Simulation summary

formula; symmetry; theory; remark; result; observed
Ni3Fe2Te2O12; R3; DFT (r2SCAN); -; computed lowest direct bandgap 1.25 eV; -
tetragonal Br2Cl2Cs2Hg; I4/mmm; hybrid DFT (HSE06); -; "computed lowest direct bandgap 3.33 eV; computed E_g (with SOC) 2.48 eV"; -
tetragonal AuBr6CuRb2; I4/mmm; HSEsol; -; "computed lowest direct bandgap 1.22 eV; computed E_g (with SOC) 1.22 eV; calculated density 4.88 g/cm³; energy above the convex hull of competing phases 8 meV atom⁻¹"; -
orthorhombic CdClI2Tl; Pmc2_1; hybrid DFT (HSE06); -; computed lowest direct bandgap 2.44 eV; -
tetragonal IrRhSn2Ta2; P-4m2; hybrid DFT (HSE06); -; computed lowest direct bandgap 1.71 eV; -
trigonal F6KSb; P-31c; hybrid DFT (HSE06); -; "computed lowest direct bandgap 8.04 eV; calculated density 2.62 g/cm³"; F6KSb (cubic, Ia-3): density 3.457 g/cm³
KZn(BH4)3; R3; DFT (r2SCAN); -; computed lowest direct bandgap 6.65 eV; -
trigonal AlBaHSn; P3m1; hybrid DFT (HSE06); -; "computed lowest direct bandgap 1.62 eV; calculated density 4.85 g/cm³"; -
orthorhombic Bi3Cl2NaO4; Amm2; hybrid DFT (HSE06); -; computed lowest direct bandgap 3.78 eV; Bi3Cl2NaO4 (alloy, I4/mmm): band gap 3.04 eV (UV-vis diffuse reflectance)
rhombohedral MnNiSe2; R3m; DFT (r2SCAN); -; computed lowest direct bandgap 0.92 eV; -
orthorhombic HgRb2Te2; Ibam; DFT (PBE); -; computed lowest direct bandgap 1.30 eV; -
Li2Tl2GeTe4; Fmm2; hybrid DFT (HSE06); -; computed lowest direct bandgap 1.01 eV; -
LiMn2CuP2; P-4m2; DFT (r2SCAN); -; computed lowest direct bandgap 0.80 eV; -
NaZnAs; P4/nmm; DFT (r2SCAN); -; computed lowest direct bandgap 0.94 eV; -
orthorhombic Mn2O8Sr; Fddd; r²SCAN+U; -; computed lowest direct bandgap 1.85 eV; -
rhombohedral K3SbSe4; R3c; HSEsol; -; "computed lowest direct bandgap 2.48 eV; computed E_g (with SOC) 2.42 eV; calculated density 3.62 g/cm³; energy above the convex hull of competing phases -29 meV atom⁻¹"; -
HfMoO4(TeO3); P3m1; hybrid DFT (HSE06); -; computed lowest direct bandgap 5.05 eV; -
tetragonal F6K2LuNa; I4/m; hybrid DFT (HSE06); -; "computed lowest direct bandgap 8.46 eV; calculated density 3.93 g/cm³; energy above the convex hull of competing phases 6 meV atom⁻¹"; -
rhombohedral DyLuS3; R3; hybrid DFT (HSE06); 4f levels left out; computed lowest direct bandgap 3.50 eV; -
cubic Hg2Na2S3; I2_13; hybrid DFT (HSE06); -; computed lowest direct bandgap 2.36 eV; -
tetragonal Cl12Cs4NbSb; P4/mmm; hybrid DFT (HSE06); -; computed lowest direct bandgap 0.50 eV; -
orthorhombic BaFeO4; Pnma; DFT (r2SCAN); -; computed lowest direct bandgap 1.73 eV; -
tetragonal B2Be2O3; I4_1/amd; hybrid DFT (HSE06); -; computed lowest direct bandgap 0.58 eV; -
orthorhombic Hg3Se4Tl2; Pnna; hybrid DFT (HSE06); -; computed lowest direct bandgap 1.19 eV; Hg3Se4Tl2 (C2/c): optical gap 1.57 eV (at an unstated temperature)